Simulation summary

Calculations on VWTaTiC2 [Pm] (uniaxial strain ∥ [100]: +1.5%) with DFT-r2SCAN yield a calculated Eg of 0.00 eV. Calculations on Al5Y2BN8 [P3m1] with DFT-PBE yield a calculated Eg of 1.55 eV. Calculations on titanium dioxide-II ((100) biaxial strain, ε = +2%) with AM05 yield a calculated Eg of 2.48 eV. As measured, TiO2 (Pbcn) has a band gap of 3.18 eV (powder, nanostructure, valence-loss EELS and UV-VIS diffuse reflectance). Calculations on FeMn2CSn [P4/mmm] with DFT-PBE yield a calculated Eg of 0.00 eV. Calculations on tetragonal lead titanate [P4mm] ((001) biaxial strain, ε = +2%) with DFT-r2SCAN yield a calculated Eg of 2.22 eV. With LAK, we obtain for CuSn [P63/mmc] (on the lattice of AuSn) a calculated Eg of 0.00 eV. Calculations on Cs4SeS4 [P-43m] (+4.5% biaxial strain in (111), no Poisson relaxation) with HSE06@PBE yield a calculated Eg of 1.98 eV. Calculations on Al5GaN6 [Amm2] with HSE06@PBE yield a calculated Eg of 4.16 eV. With rev-vdW-DF2, we obtain for PbSiS2F2 [Pmn21] a calculated Eg of 1.59 eV. With DFT-HSE06, we obtain for AlAgSeS [I212121] ((001) biaxial strain, ε = -1%) a calculated Eg of 2.72 eV. Calculations on HfTiCrN3 [Imm2] (+2% biaxial strain in (001), no Poisson relaxation) with BLYP yield a calculated Eg of 0.00 eV. Calculations on a sheet of FeI2 (iron(II) iodide) (+0.5% in-plane biaxial strain) with DFT-HSE06 (remark: not the ground state; doubtful: the run may have ended in a false, metastable or unconverged electronic or spin state) yield a calculated Eg of 0.00 eV.